{"compound": "monoclinic La₄Sn₂P", "space_group": "C2/m", "method": "r2SCAN", "magnetic moment [μB per atom]": 0.21}
{"compound": "tetragonal Y₂Sc₄Sn₃O₂", "space_group": "I4/mmm", "method": "r2SCAN", "magnetic moment [μB per atom]": 0.05}
{"compound": "trigonal CsLaNiBr₆", "space_group": "P312", "method": "r2SCAN+U+rVV10", "magnetic moment [μB per atom]": 0.22}
{"compound": "monoclinic Li₂CrUSe₄", "space_group": "P2/m", "method": "r2SCAN", "magnetic moment [μB per atom]": 0.75}
{"compound": "tetragonal Mn₃RuRh₁₂", "space_group": "P4/mmm", "method": "r2SCAN", "magnetic moment [μB per atom]": 0.00}
{"compound": "tetragonal MoCrB₂", "space_group": "I4₁md", "method": "r2SCAN", "magnetic moment [μB per atom]": 0.00}
{"compound": "tetragonal Fe₂Rh₃Cu", "space_group": "P4/mmm", "method": "r2SCAN", "magnetic moment [μB per atom]": 1.57}
{"compound": "Th2Fe17", "space_group": "R-3m", "method": "r2SCAN", "magnetic moment [μB per atom]": 2.23, "experiment": "net moment = 1.6 μB/atom (at 5 K, by SQUID magnetometry, on a powder)"}
{"compound": "Rb3LiPtO4", "space_group": "C2/c", "method": "r2SCAN", "magnetic moment [μB per atom]": 0.00}
{"compound": "orthorhombic ScHf₂P", "space_group": "Cmcm", "method": "r2SCAN", "magnetic moment [μB per atom]": 0.20}
{"compound": "monoclinic Pb₂Cu₂Br₇", "space_group": "C2/m", "method": "r2SCAN+rVV10", "magnetic moment [μB per atom]": 0.00}
{"compound": "Ni2Sb", "space_group": "P4/nmm", "method": "r2SCAN", "magnetic moment [μB per atom]": 0.00}
{"compound": "Lu2V2O7", "space_group": "P1", "method": "r2SCAN+U", "magnetic moment [μB per atom]": 0.18, "experiment": "Lu2V2O7 (pyrochlore, Fd-3m): saturation moment per atom = 0.169 μB (4.2 K)"}
{"compound": "orthorhombic ScNi₅", "space_group": "Cmmm", "method": "r2SCAN", "magnetic moment [μB per atom]": 0.34}
{"compound": "monoclinic Ca₂MnTaO₆", "space_group": "P2₁/c", "method": "r2SCAN+U", "magnetic moment [μB per atom]": 0.00}
{"compound": "monoclinic KCo(SO₄)₂", "space_group": "C2/m", "method": "r2SCAN+U", "magnetic moment [μB per atom]": 0.00}
{"compound": "Cr2SnTeO8", "space_group": "Cmmm", "method": "r2SCAN+U", "magnetic moment [μB per atom]": 0.00}
{"compound": "tetragonal Fe₂Ni₉Sn", "space_group": "P4/mmm", "method": "r2SCAN", "magnetic moment [μB per atom]": 0.96}
{"compound": "Rb3Ce3InS8", "space_group": "R-3m", "method": "r2SCAN+rVV10", "magnetic moment [μB per atom]": 0.04}
{"compound": "tetragonal TiNi₄Pt₃", "space_group": "I4/mmm", "method": "r2SCAN", "magnetic moment [μB per atom]": 0.10}
{"compound": "monoclinic WNiPd₄", "space_group": "C2/c", "method": "r2SCAN", "magnetic moment [μB per atom]": 0.08}
{"compound": "orthorhombic Sr₄MnPdO₈", "space_group": "Cmmm", "method": "r2SCAN+U", "magnetic moment [μB per atom]": 0.22}
{"compound": "NaPdCl4", "space_group": "P21/c", "method": "r2SCAN+rVV10", "magnetic moment [μB per atom]": 0.00}
{"compound": "orthorhombic LaNi₃Cu", "space_group": "Imma", "method": "r2SCAN", "magnetic moment [μB per atom]": 0.05}
{"compound": "beta-iron(II) sulfate", "method": "r2SCAN+U", "magnetic moment [μB per atom]": 0.00}
{"compound": "trigonal Ba₂SrBiO₆", "space_group": "P3̄1c", "method": "r2SCAN", "magnetic moment [μB per atom]": 0.10}
{"compound": "trigonal YNp₂O₆", "space_group": "P3̄m1", "method": "r2SCAN", "magnetic moment [μB per atom]": 0.56}
{"compound": "monoclinic VOI₂Br", "space_group": "C2/m", "method": "r2SCAN+rVV10", "magnetic moment [μB per atom]": 0.08}
{"compound": "tetragonal MnPd₅S", "space_group": "P4/mmm", "method": "r2SCAN", "magnetic moment [μB per atom]": 0.00}
{"compound": "Y12Ni6Te", "space_group": "Im-3", "method": "r2SCAN", "magnetic moment [μB per atom]": 0.00}
{"compound": "Ba3YZr2O9", "space_group": "P-3m1", "method": "r2SCAN", "magnetic moment [μB per atom]": 0.07}
{"compound": "cubic Co (cobalt)", "space_group": "Fm3̄m", "method": "r2SCAN", "magnetic moment [μB per atom]": 1.84, "experiment": "saturation moment per atom = 1.751 μB (fcc, extrapolated from measurements above the hcp-fcc transformation)"}